First-principles data

Q: What does r²SCAN give for IrSbSn (F-43m)?
A: The mass per unit volume is 10.96 g/cm3, the decomposition energy ΔEd (compound minus competing phases) is 136 meV atom⁻¹, the cohesion energy is 4.54 eV atom⁻¹ and the electronic DOS g(EF) is 0.45 per eV per atom.

Q: What does r2SCAN+rVV10 give for Mg14Se16Sn (I4/mmm)?
A: The net magnetization is 0.00 Bohr magnetons per atom.

Q: What does GGA-PBEsol give for Lu4O21Sc11(010) (P-1)?
A: The E_surf is 1.22 J m⁻².

Q: What does r²SCAN give for LaMnO6Ti2 (Pmc21)?
A: The bulk modulus is 174 GPa.

Q: What does r2SCAN+rVV10 give for K2MgSe4Sn (I-42m)?
A: The volume is 27.5 Å3/atom.

Task: estimate the r²SCAN result for F4La3LiO8Ta2 (I41/a).
Answer: net magnetization 0.00 Bohr magnetons per atom

Task: estimate the r²SCAN result for Fe3Si2V3 (R32).
Answer: average energy of a set of vacancies 1.80 eV

Task: estimate the the study of doping limits (r2SCAN+rVV10, against HSE06's band edges) result for ordered GeTe0.75S0.25 (P2/c).
Answer: upper limit of the Fermi level under n-type doping, measured down from the CBM 0.72 eV, VBM-referenced Fermi energy at the hole-doping limit -0.62 eV and min(n-type doping limit below CBM, p-type doping limit above VBM) -0.62 eV

Task: estimate the r2SCANh result for Ti4Sn14IrTaO40 (P-1).
Answer: net magnetization 0.00 Bohr magnetons per atom

Task: estimate the r²SCAN result for Cu4Ge (I4/m).
Answer: formation energy 0.02 eV atom⁻¹

Task: estimate the rev-vdW-DF2 result for TiSe3 (Pcca).
Answer: interlayer slip barrier per unit area 0.37 meV Å⁻² and interlayer slip barrier (harder-to-shear interface if there are two) 0.37 meV Å⁻²

Task: estimate the r2SCAN+rVV10 result for AlBe2Ir (Fm-3m).
Answer: bulk modulus 191 GPa

Task: estimate the HSE result for Y3As5O12 (I-43m).
Answer: volume 14.5 Å3/atom

Q: What does r²SCAN give for As2BaIr (C2/m)?
A: The net magnetization is 0.00 Bohr magnetons per atom.

Task: estimate the r²SCAN result for Al2O9Rh4(01-13) (P-3c1).
Answer: E_surf 1.82 J m⁻²

Q: What does GGA-PBEsol give for Ge2LiNb2OZr2 (P4/nmm)?
A: The bulk modulus is 120 GPa.

Task: estimate the r²SCAN result for Li4MgN6Zr3 (P3m1).
Answer: net magnetization 0.00 Bohr magnetons per atom

Q: What does r2SCAN+U give for O3W (P41212)?
A: The volume is 16.9 Å3/atom.
Experiment gives O3W (P21/c) a volume of 13.24 Å³/atom (diffraction).

Q: What does r2SCAN+rVV10 give for S4SiSn2 (P21/c)?
A: The computed energy gap is 2.01 eV.
Measurements on it find a band gap of 2.0 eV (monoclinic).

Task: estimate the optB86b-vdW result for AsCsMg (P4/nmm).
Answer: net magnetization 0.00 Bohr magnetons per atom

Q: What does r²SCAN give for K2Mg3Mo6O16 (P-3m1)?
A: The surface energy weighted by Wulff facet area fractions is 0.75 J m⁻², the dominant facet family's share of the equilibrium crystal shape (ECS) area is 56 %, the flatness of the equilibrium crystal habit is 3.16 and the particle elongation (Gibbs–Wulff construction) is 1.

Q: What does r²SCAN give for VO2F (Cc)?
A: The net magnetization is 0.00 Bohr magnetons per atom.

Q: What does r²SCAN give for I6O18Rb2Ti (R-3)?
A: The modulus of rigidity is 22 GPa and the Young's modulus of elasticity is 53 GPa.

Q: What does r2SCAN+U give for Mg3Mn3O16V4 (R32)?
A: The bulk modulus is 111 GPa.

Task: estimate the r²SCAN result for the (201) surface of TiV4MnRu2 (P4/mmm).
Answer: E_surf 2.86 J m⁻²

Q: What does r²SCAN give for CsHf5K6Lu7O24 (C2/m)?
A: The bulk modulus is 58 GPa.

Q: What does r²SCAN give for CdMg2S3 (I4/mmm)?
A: The net magnetization is 0.00 Bohr magnetons per atom.

Q: What does r2SCAN+U give for GeNi3O15Ti5 (P21)?
A: The modulus of rigidity is 75 GPa and the Young's modulus of elasticity is 199 GPa.

Task: estimate the r²SCAN result for Hf7O16Sn (P2).
Answer: formation energy -3.53 eV atom⁻¹

Q: What does r2SCAN+rVV10 give for Ba5I2O9Ru2(0001) (P63/mmc)?
A: The E_surf is 0.15 J m⁻².

Task: estimate the r²SCAN result for LiNaS(100) (Pnma).
Answer: E_surf 0.49 J m⁻²

Q: What does r²SCAN give for BiNb3O9 (P21/m)?
A: The mass per unit volume is 6.27 g/cm3, the decomposition energy ΔEd (compound minus competing phases) is 13 meV atom⁻¹ and the cohesion energy is 6.23 eV atom⁻¹.